Calculated properties

Formula; Space group; System; Theory; Remark; Calculated band gap [eV]; experimental value
(101̄0)-oriented Ge₅Si surface; P6̄2m; 11.9 Å slab, dangling bonds saturated with H; HSEsol; -; 1.39; -
BaSr₂Mg₃O₆; C2; -; DFT-HSE06; -; 4.63; -
(100)-oriented SrMg₆La₅ surface; Immm; 8.3 Å slab; DFT-HSE06; -; 0.00; -
CaZnP; C2/m; (110) surface, 11.2 Å film; DFT-HSE06; -; 0.00; -
(010)-oriented Sr₂Cu surface; Pnma; 6.4 Å slab; HISS; -; 0.00; -
La3Rh4Ga2; C2/m; (010) surface, 6.3 Å film; DFT-HSE06; -; 0.00; -
Y2Al3Si2; C2/m; (001) surface, 19.3 Å film; WC; -; 0.00; -
(100)-oriented TiTa₈ surface; I4/mmm; 9.8 Å slab; vdW-DF; -; 0.00; -
(110)-oriented Ag₂O₃ surface; Fdd2; 12.1 Å slab; DFT (LDA); doubtful: the gap is so narrow that the bands may be crossed or inverted; 0.08; -
(010)-oriented RaS₂ surface; C2/c; 9.6 Å slab; HSE12s; -; 2.76; -
(100)-oriented ordered Hg₀.₆Zn₀.₄Te surface; Imm2; 8.9 Å slab; optB88-vdW; -; 1.14; -
Nb2Se3; P3m1; sheet, 2 layers; HISS; -; 0.00; bulk Nb2Se3 (P21/m): band gap 0 eV (a metal, no gap)
BaN3Cl; P21/m; -; DFT-HSE06; -; 5.42; -
Ti₂Si; P6̄2m; -; OFR2; -; 0.00; -
Zr2Pt2GaBi; I-42d; (110) surface, 11.2 Å film; DFT-HSE06; doubtful: the gap is so narrow that the bands may be crossed or inverted; 0.14; -
Zr₆N₆TeS₂; P3̄1m; -; DFT-PBEsol; -; 0.25; -
TaAu₂Cu; -; (110) film, ~8 Å thick, outermost Au replaced by Pd; DFT-HSE06; -; 0.00; -
ordered Mg₀.₅Zn₀.₅Si₀.₅Ge₀.₅O₃; Cm; -; DFT-PBEsol; -; 2.80; -
La2CoRhO6; R-3; (11-20) surface, 5.6 Å film; DFT-PBEsol; -; 0.00; -
(110)-oriented Sr₂Ni₃ surface; Cmce; 6.7 Å slab; HSE12; -; 0.00; -
(100)-oriented MgZn₅O₆ surface; C2/m; 12.8 Å slab; DFT (LDA); -; 1.01; -
Ta4GeSi; -; (101) film, about 8 Å thick, with Ti for the outermost Ge; DFT-HSE06; -; 0.00; -
(110)-oriented ordered Ta₀.₂Nb₀.₈Mo surface; P4/mmm; 9.0 Å slab; HISS; -; 0.00; -
Ta6Mo; R-3; -; DFT-HSE06; -; 0.00; -
CuAs₂Se; P3m1; sheet, 1-layer-thick film; r2SCAN+D3(BJ); -; 0.00; -
Sr2MgSb2; Cmc21; -; DFT-HSE06; -; 1.42; -
HfIrCoIn; Imm2; -; HISS; -; 0.00; -
ordered VSe₀.₂₅S₁.₇₅; P3m1; -; PBEsol+DMFT; -; 0.00; -
SrPt₂CuSi₂; P3̄m1; -; HSEsol; -; 0.00; -
(101)-oriented Ti₄IrRh surface; P4/mmm; 11.6 Å slab; MGGAC; -; 0.00; -
SrMgCl₄; Cmmm; -; rSCAN; -; 4.98; -
TaNi₃; P6₃/mmc; -; TASK; -; 0.00; -